Calculated properties

We ran WC on calcium wolframate (I41/a, #88) (+1.5% uniaxial strain along [001]) and found that its theoretical band gap is 4.17 eV.
We ran HISS on vanadium(IV) telluride (P-3m1, #164) (+1.2% shear strain between [1-100] and [0001]) and found that its theoretical band gap is 0.00 eV.
When rock-salt cadmium monosulfide (Fm-3m, #225) (-0.5% uniaxial strain along [111]) is calculated with r²SCAN, the lattice constant a is 5.456 Å, the density is 5.908 g/cm³, the mean distance to the nearest neighbour is 2.728 Å, the shortest distance from S to its first shell of neighbours is 2.728 Å, the longest distance from S to its first shell of neighbours is 2.728 Å and the mean transverse strain is 0.154 %. Measurements on unstrained CdS (Fm-3m) find a = 5.464 Å (powder). Measurements on unstrained CdS (greenockite, P63mc) find a density of 4.8 g/cm³ (specific gravity of mineral).
When NaCl-type tin antimonide is calculated with optB86b-vdW, the volume is 29.1 Å³/atom. When SnSb (Fm-3m) is measured, the volume is 28.79 Å³/atom (diffraction).
We ran r²SCAN on delafossite copper tantalum nitride (R-3m, #166) (on the lattice of NaTaN2) and found that its hole mass (harmonic mean over directions) is 0.940 m_e.
We ran r2SCAN+D3(BJ) on PdNO2F6 (Cmmm, #65) (at 1.5 GPa) (remark: doubtful: two programs disagree under rVV10) and found that its lattice constant a is 6.368 Å.
When MgThI6 (P-31m, #162) is calculated with r2SCAN+D3(BJ), the lattice constant a is 7.381 Å, the lattice constant c is 7.339 Å, the density is 4.881 g/cm³, the mean distance to the nearest neighbour is 2.964 Å and the mean distance from I to its 2 nearest neighbours is 3.010 Å.
We ran GGA-PBEsol on Zr2In (I4/mmm, #139) and found that its volume is 21.9 Å³/atom.